First-principles data

* Ca1 H4 O4 P2 [C2/c, No. 15]: r2SCAN+D3(BJ) lattice parameter a 14.84 Å, b-axis length 5.671 Å, lattice parameter c 6.517 Å
* ordered Hf$_{0.5}$Ti$_{0.5}$Pd$_{2}$Al [P-6m2, No. 187], Si incorporated on the Al sublattice (Si$_{\mathrm{Al}}$), 1 in every 8 substituted: r²SCAN lattice parameter a 4.225 Å, lattice parameter c 8.394 Å, average nearest-neighbor distance at the 6-coordinate dopant site 2.514 Å, per-atom volume change ΔV/V$_{0}$ -0.481 %
* CaHfS3 [Pnma]: HSE lattice parameter a 6.995 Å, b-axis length 9.571 Å, lattice parameter c 6.546 Å, ρ$_{calc}$ 4.770 g/cm^3, mean nearest-neighbour distance 2.587 Å, min. internuclear distance 2.528 Å; vs measured: a = 6.98, b = 9.54, c = 6.52 Å (quoted experimental cell, on the paper's own axes)
* Ni3 Ti1 Zn2 [P-3m1, No. 164]: r²SCAN lattice parameter a 4.091 Å, lattice parameter c 9.982 Å, ρ$_{calc}$ 8.144 g/cm^3, mean nearest-neighbour distance 2.475 Å, min. internuclear distance 2.455 Å
* ordered Sc$_{0.625}$Al$_{0.375}$N [P2/m, No. 10]: r²SCAN lattice parameter a 6.127 Å, b-axis length 3.075 Å, lattice parameter c 8.707 Å
* Al3 Hf1 Pd4 [R-3m, No. 166], Zr incorporated on the Hf sublattice (Zr$_{\mathrm{Hf}}$), 1 in every 4 substituted: r²SCAN lattice parameter a 4.410 Å, lattice parameter c 21.85 Å, average nearest-neighbor distance at the 14-coordinate dopant site 2.940 Å, per-atom volume change ΔV/V$_{0}$ 0.262 %
* La2 Mo1 O5 [I4/m, No. 87], Nb incorporated on the Mo sublattice (Nb$_{\mathrm{Mo}}$), 1 in every 4 substituted: r²SCAN lattice parameter a 8.948 Å, lattice parameter c 6.113 Å, average nearest-neighbor distance at the 4-coordinate dopant site 1.941 Å, per-atom volume change ΔV/V$_{0}$ 0.616 %
* Ir2 La1 Sc1 Ti1 [I-4m2, No. 119]: r²SCAN lattice parameter a 4.291 Å, lattice parameter c 11.40 Å
* monoclinic ZrO$_{2}$ [P2$_{1}$/c, No. 14]: GGA-PBEsol lattice parameter a 5.128 Å, b-axis length 5.212 Å, lattice parameter c 5.295 Å; vs measured: a = 5.147, b = 5.204, c = 5.313 Å (X-ray powder diffraction, on the paper's own axes)
* Hf1 N3 Zr5 [Cmmm, No. 65]: r²SCAN lattice parameter a 7.662 Å, b-axis length 22.85 Å, lattice parameter c 3.292 Å
* ordered Mg$_{0.5}$Cd$_{0.5}$S$_{0.5}$Se$_{0.5}$ [P4/mmm, No. 123]: r²SCAN lattice parameter a 3.880 Å, lattice parameter c 5.475 Å, ρ$_{calc}$ 4.991 g/cm^3, mean nearest-neighbour distance 2.737 Å, average distance from Se to its 6 nearest neighbors 2.742 Å
* Al5 In2 P4 Sb3 [Cm, No. 8], Sn incorporated on the In sublattice (Sn$_{\mathrm{In}}$) (next to 4 P), 10% Sn doping: r²SCAN lattice parameter a 13.87 Å, b-axis length 4.152 Å, lattice parameter c 12.46 Å, average nearest-neighbor distance at the 4-coordinate dopant site 2.683 Å, per-atom volume change ΔV/V$_{0}$ 0.306 %
* ZrRhSn [P-62c], Ir substituting for Rh (9-fold site), 1 in 12: r²SCAN lattice parameter a 7.348 Å, lattice parameter c 7.322 Å, average nearest-neighbor distance at the 9-coordinate dopant site 2.774 Å, per-atom volume change ΔV/V$_{0}$ 0.221 %
* Ag [Fm-3m, No. 225]: r²SCAN lattice parameter a 4.105 Å; vs measured: a = 4.09 Å (fcc, in calcined multiphase oxide composite powder, XRD Rietveld refinement)
* Ge1 O2 [I-4, No. 82], Al incorporated on the Ge sublattice (Al$_{\mathrm{Ge}}$), 1 in every 12 substituted: r²SCAN lattice parameter a 9.055 Å, lattice parameter c 5.092 Å, average nearest-neighbor distance at the 4-coordinate dopant site 1.743 Å, per-atom volume change ΔV/V$_{0}$ 1.610 %
* geikielite (MgTiO$_{3}$), Sr incorporated on the Mg sublattice (Sr$_{\mathrm{Mg}}$), 1 in every 14 substituted: HSE lattice parameter a 5.078 Å, lattice parameter c 13.95 Å, average nearest-neighbor distance at the 6-coordinate dopant site 2.380 Å, per-atom volume change ΔV/V$_{0}$ 2.006 %